| Formula | Space group | System | Theory | Remark | Result | lab value |
|---|---|---|---|---|---|---|
| K2Te5 | C2/m | - | DFT-PBEsol | - | G_VRH 8.52 GPa; Young's modulus (Voigt–Reuss–Hill average) 22.45 GPa; polycrystalline Poisson's ratio ν (Hill average) 0.318; speed of sound (longitudinal, polycrystalline) 2.600 km s⁻¹; S-wave velocity of the polycrystalline material 1.343 km s⁻¹; θD from elastic constants 135.6 K | - |
| In3Ga3P4Sb2 | P3m1 | - | DFT-HSE06 | - | calculated bandgap energy 0.0 eV | - |
| CdMgSSe | R3m | +0.75% biaxial strain in the (0001) plane | DFT-r2SCAN | - | out-of-plane strain ε⊥ for the (0001) orientation -0.615 % | - |
| TiNiPd2 | P4/mmm | - | DFT (LDA) | - | average DOS within approximately ±0.4 eV of the Fermi level 0.884 states/eV per atom | - |
| CaFeO3 (calcium ferrate(IV)) | Pm-3m | on the lattice of BaFeO3 | DFT-HSE06 | - | average DOS within approximately ±0.2 eV of the Fermi level 0.086 states/eV per atom; spin polarization P close to the Fermi level 99.45 %; largest single-site spin moment (m_max) 3.760 μ_B | CaFeO3 (Pnma): ordered moment 3.5 μB (for Fe, the larger of two Fe moments, in a spiral model, at 15 K, by neutron diffraction, on a powder) |
| Nb3Ru6Mn2Fe | Immm | - | DFT-PBEsol | doubtful: the average over energy may be far from the value at the Fermi level itself, and can even change the other way | average DOS within approximately ±0.4 eV of the Fermi level 0.753 states/eV per atom | - |
| Cs3RbNa4Se2Te2 | I4mm | - | DFT (LDA) | - | hole effective mass mh* harmonically averaged over directions 0.865 m_e | - |
| Fe5SiAs | P4/mmm | -2% biaxial strain in the (001) plane | PBEsol+SOC | - | magnetic moment 1.3 μ_B/atom | - |
| MgZn2O3 | P63mc | - | DFT (LDA) | - | calculated bandgap energy 1.5 eV | MgZn2O3 (alloy, P63mc): band gap 3.99 eV (film, optical transmission) |
| InC3O6H3 | R3m | - | DFT (LDA) | - | calculated bandgap energy 2.4 eV | - |
| Li2PbGeS4 | I-42m | - | DFT-HSE06 | - | calculated bandgap energy 3.1 eV | optical gap 2.41 eV (reported as an indirect gap, at an unstated temperature) |
| Ta2TiMoP4 | P3m1 | - | PET-MAD-S 1.6 (machine-learned potential) | - | lowest Γ-point phonon frequency excluding acoustic modes (imaginary reported as negative) 99.42 1/cm | - |
| Al4N3Sb | P3m1 | at 3 GPa | DFT-HSE06 | - | mean atomic volume 14 A^3/atom | - |
| ZrHfNbN3 | P3m1 | -2.25% biaxial strain in the (0001) plane | rev-vdW-DF2 | - | average DOS within approximately ±0.2 eV of the Fermi level 0.342 states/eV per atom; mean in-plane stress (negative in compression) -10.42 GPa | - |
| InAl6N7 | R3m | -0.5% uniaxial strain along [0001] | DFT-PBEsol | - | strain energy Es 0.335 meV/atom; axial stress under uniaxial loading (tensile positive) -1.925 GPa | - |
| In2Ga2BN5 | R3m | - | PBE0 | - | calculated direct gap Eg,dir 2.170 eV | - |